We ran DFT-PBEsol on TiSiO4 (I-4) and found that its volume is 20.5 Å³/atom. We ran SCAN+rVV10 on orthorhombic gallium aluminum sulfide (GaAlS₃) (Cmc2₁) and found that its volume is 19.5 Å³/atom. When tetragonal gallium aluminum nitride (GaAlN₂) (P4/nmm) (at 2.5 GPa) is calculated with DFT-PBEsol, the volume is 8.8 Å³/atom. We ran DFT (LDA) on hexagonal intermetallic Au₂Cu₃In (P6̄2m) and found that its volume is 14.5 Å³/atom. When Pt2Au (P-3m1) is calculated with DFT-PBEsol, the volume is 15.6 Å³/atom. When cubic cadmium selenide (CdSe) (Fm3̄m) (at 2 GPa) is calculated with vdW-DF3-opt1, the volume is 22.1 Å³/atom. As measured, CdSe (P63mc) at ambient pressure has a volume of 28.05 Å³/atom (diffraction). We ran PET-OMAD-S (machine-learned potential) on wurtzite BAs and found that its volume is 13.7 Å³/atom. As measured, BAs (F-43m) has a volume of 13.63 Å³/atom (diffraction). We ran MS2 on trigonal GaKPH (P3m1) and found that its volume is 20.2 Å³/atom. When hexagonal copper sulfide (CuS) (P6₃mc) (-1.2% biaxial strain in the (0001) plane) is calculated with DFT (r2SCAN), the volume is 17.0 Å³/atom. Experimentally, unstrained CuS (P63/mmc) has a volume of 17.01 Å³/atom (diffraction). When monoclinic magnesium cadmium zinc sulfide (MgCdZn₂S₄) (Cm) (+0.8% biaxial strain in the (001) plane) is calculated with DFT-PBEsol, the volume is 21.4 Å³/atom. We ran r²SCAN+rVV10 on cubic intermetallic NbRhCo₄ (F4̄3m) and found that its volume is 12.3 Å³/atom. We ran HSEsol on monoclinic radium nitride (RaN₂) (C2/c) and found that its volume is 19.4 Å³/atom. We ran PET-OMat-S (machine-learned potential) on hexagonal intermetallic Mo₃Rh₂Co (P6̄m2) (at 4 GPa) and found that its volume is 14.0 Å³/atom. We ran r²SCAN+rVV10 on rhombohedral magnesium zirconium nitride (MgZrN₂) (R3̄m) (-2% biaxial strain in the (0001) plane) and found that its volume is 11.0 Å³/atom. When Sn5Se7 (C2/m) is calculated with DFT (r2SCAN), the volume is 27.7 Å³/atom. When tetragonal zirconium niobium nitride (ZrNbN₂) (P4/mmm) is calculated with rev-vdW-DF2, the volume is 11.4 Å³/atom.